Simulation summary

HSEsol gives BeMg2BaSe4 (#40) a ΔH_f of -1.43 eV atom⁻¹.
hybrid DFT (HSE06) gives BaReO3N (P41) a ΔH_f of -1.82 eV atom⁻¹.
DFT (r2SCAN) predicts that AlSrSi (#194) has a cell volume per atom of 25.0 A^3/atom.
r2SCAN+rVV10 gives TiIn2Cl6 (#225) a mass per unit volume of 3.59 g/cm³, an energy relative to competing phases of 2 meV atom⁻¹ and a cohesive energy per atom of 3.56 eV atom⁻¹.
RPBE against the same structure gives Al2BeO4 (#227) (compare: structure) a RPBE energy relative to the lower-energy structure reported for its trial of 53 meV atom⁻¹.
DFT (r2SCAN) predicts that AlScO3 (#161) has a computed V(dE_g/dV) of -1.01 eV, a dE_g/dP of 5.4 meV per GPa and a computed dE_g^dir/d ln V of -2.13 eV.
DFT (r2SCAN) predicts that Y4Ni4Si7 (Cmcm) has a cell volume per atom of 16.5 A^3/atom.
r2SCAN+rVV10 predicts that In4SbAs3 (Pmn21) has a ΔH_f of -0.30 eV atom⁻¹.
PBE0 gives ZnP2O6 (#15) a total magnetic moment per atom of 0.00 μB per atom.
r2SCAN+rVV10 predicts that PdRb2C2 (#164) has a cell volume per atom of 25.8 A^3/atom. In the lab, it shows a volume of 26.30 Å³/atom (diffraction).
DFT (r2SCAN) gives MgClF (#59) a mass per unit volume of 2.41 g/cm³, an energy relative to competing phases of 107 meV atom⁻¹ and a cohesive energy per atom of 4.19 eV atom⁻¹.
DFT (r2SCAN) predicts that Ir3Re (#148) has a cell volume per atom of 14.3 A^3/atom.
hybrid DFT (HSE06) predicts that Ti2Y2O5S2 (#139) has a computed electronic band gap of 1.98 eV. In experiments on Ti2Y2O5S2 (I4/mmm), the band gap is 1.9 eV.
r2SCAN+rVV10 gives AuNbI6 (P-31c) a total magnetic moment per atom of 0.00 μB per atom.
hybrid DFT (HSE06) predicts that Dy4Ra3O9 (#155) (remark: 4f levels left out) has a computed smallest valence-to-conduction band separation at the same k-point of 4.36 eV.
r2SCAN+rVV10 gives ThLiI4 (#2) a mass per unit volume of 5.72 g/cm³, an energy relative to competing phases of 11 meV atom⁻¹, a cohesive energy per atom of 3.65 eV atom⁻¹ and a density of states at the Fermi energy of 0.13 per eV per atom.
DFT (r2SCAN) predicts that Ba2Cd2I (P-6m2) has a bulk modulus K of 23 GPa.
DFT (r2SCAN) predicts that PbIrZrLi (#216) has a cell volume per atom of 17.5 A^3/atom.
DFT-PBE predicts that Cu4TiS4 (R3m) has a ΔH_f of -0.62 eV atom⁻¹.
DFT (r2SCAN) gives FeMnTl3Se4 (#1) a total magnetic moment per atom of 0.00 μB per atom.
DFT (r2SCAN) gives SrRh3Si2 (P6/mmm) a total magnetic moment per atom of 0.00 μB per atom.
r2SCAN+rVV10 predicts that GaFeK2O4 (#82) has a mass per unit volume of 3.67 g/cm³, an energy relative to competing phases of 36 meV atom⁻¹ and a cohesive energy per atom of 4.57 eV atom⁻¹.
r2SCAN+rVV10 predicts that Tc2LaKO6 (#51) has a highest magnetic moment on any atom of 1.37 Bohr magnetons, a volume magnetization μ_0M of 0.00 T and an energy of the lowest non-ferromagnetic order relative to the ferromagnetic state of -395 meV per magnetic atom.
DFT (r2SCAN) predicts that Tc2Al5 (C2/m) has a ΔH_f of -0.52 eV atom⁻¹.